Simulation summary

With r2SCAN+rVV10, we obtain for Li3Ga4Se8 (space group P-4) an incompressibility of 33 GPa.
Calculations on Gd4NiSi3O13 (space group P63) with a learned potential, on slabs that it relaxed and DFT didn't yield an area-weighted surface energy of the Wulff shape (MLIP-relaxed slabs, no DFT relaxation) of 1.65 J/m², an area fraction of the dominant facet family in the Wulff shape (MLIP-relaxed slabs, no DFT relaxation) of 39 %, a flatness of the Wulff polyhedron based on surface slabs relaxed only with a machine-learned force field of 1.33, an equilibrium morphology elongation (slabs optimised with an ML potential, not with DFT) of 1 and a sphericity Ψ of the Wulff construction from slabs optimized with a machine-learned interatomic potential and not with DFT of 0.96.
Calculations on a H_i center in ZrIBr2 (space group Pmmn) with r2SCAN+rVV10, against HSE06's band edges yield a defect acceptor level above the valence band edge of 0.38 eV and a deepest defect transition level, from the nearer of the VBM and CBM of 0.38 eV.
With the study of a defect (r2SCAN, against HSE06's band edges), we obtain for an In_Ge center in Ge-III an E_form (mid-gap Fermi level, growth conditions favoring the defect) of 0.49 eV.
With DFT (r2SCAN), we obtain for A15 Mo3Os (space group Pm-3n) a net magnetization of 0.00 Bohr magnetons per atom.
With HSE06+D3, we obtain for K3GaAs2 (space group Ibam) an E_f of -0.56 eV/atom.
Calculations on ZnNi12O6(OH)10F4 (space group C2/m) with r2SCAN+U yield a ρ of 4.99 g/cm3.
With r2SCAN+rVV10, we obtain for Na3Nb2O4 (space group P-3m1) a ρ of 4.72 g/cm3, an E_coh per atom of 5.32 eV/atom and a total density of states (TDOS) at E_F of 0.038 per eV per atom.
Calculations on CdMnTe2 (space group P-4m2) with r2SCAN+rVV10 yield a ρ of 5.38 g/cm3, a signed distance to the hull of all other phases (positive above) of 14 meV per atom and an E_coh per atom of 2.98 eV/atom.
With hybrid DFT (HSE06), we obtain for Cs2MgZnAs2 (space group P-4m2) a calculated E_g^dir of 1.24 eV and a calculated band-gap energy (incl. SOC) of 1.09 eV.
With DFT (r2SCAN), we obtain for LaTh3Al8 (space group Cmcm) an average volume per atom of 23.0 Å^3/atom.
With DFT (r2SCAN), we obtain for Zr8ON8 (space group R3m) an elastic shear modulus of 120 GPa and a Young's modulus E of 305 GPa.
With the study of adsorption in HSE06 (starting from r2SCAN's structures), we obtain for the (010) facet of columbite-type NiV2O6 (slab: large) an energy of adsorption of OH from the Heyd–Scuseria–Ernzerhof (HSE06) functional of 1.74 eV.
With DFT (r2SCAN), we obtain for NaAl3 (space group Cmcm) an E_f of 0.07 eV/atom.
Calculations on Zn4P6ON12 (space group I-43m) with hybrid DFT (HSE06) yield a calculated electronic band gap of 4.64 eV.
Calculations on Mg13GeTe7Se7 (space group R3) with HSEsol yield an average volume per atom of 29.5 Å^3/atom.
With r2SCAN+D4, we obtain for As2Se3 (space group P-1) an E_f of -0.12 eV/atom. As measured, As2Se3 (P21/c) has a formation enthalpy of -85.9 kJ/mol (at 298 K, by fluorine combustion calorimetry).
With DFT (r2SCAN), we obtain for HfV3MoOs (space group R3m) an elastic shear modulus of 90 GPa and a Young's modulus E of 238 GPa.
Calculations on MgZn4Te5 (space group P3m1) with r2SCAN+rVV10 yield an average volume per atom of 29.1 Å^3/atom.
With hybrid DFT (HSE06), we obtain for LaZnAsO (space group R-3m) an average volume per atom of 19.5 Å^3/atom.
With r2SCAN+rVV10, we obtain for Bi2Zr6N5 (space group R-3m) an incompressibility of 110 GPa.
Calculations on La2BN3 (space group Cmcm) with hybrid DFT (HSE06) yield a calculated E_g^dir of 1.16 eV and a calculated band-gap energy (incl. SOC) of 0.85 eV.
Calculations on Cr4AlB5 (space group Cmcm) with DFT (r2SCAN) yield an average volume per atom of 8.7 Å^3/atom.
With DFT (r2SCAN), we obtain for ZnGeAs2 (space group Pmc21) an average volume per atom of 22.5 Å^3/atom. As measured, ZnGeAs2 (I-42d) has a volume of 22.40 Å³/atom (diffraction).
Calculations on Ba2Nd2Hg2H (space group I-4) with r2SCAN+rVV10 yield an elastic shear modulus of 15 GPa and a Young's modulus E of 40 GPa.
Calculations on HfTi36Si17N18 (space group P-6m2) with DFT (PBEsol) yield an average volume per atom of 12.1 Å^3/atom.
Calculations on Mn5Ga2Si (space group I4/mmm) with DFT (r2SCAN) yield an E_f of -0.21 eV/atom.
Calculations on KVO2(OH)2 (space group Fdd2) with DFT (r2SCAN) yield an elastic shear modulus of 13 GPa and a Young's modulus E of 33 GPa.
Calculations on Lu2Be17 (space group R-3m) with DFT (r2SCAN) yield an average volume per atom of 9.8 Å^3/atom.
Calculations on Hf6CN5 (space group C2/m) with DFT (r2SCAN) yield an average volume per atom of 11.8 Å^3/atom.
Calculations on the (211) facet of Cs2CaHgF6 (space group Fm-3m) with r2SCAN+rVV10 yield a surface energy per unit area of 0.65 J/m².
Calculations on LiLaNdSbO6 (space group P-1) with DFT (r2SCAN) yield an incompressibility of 105 GPa.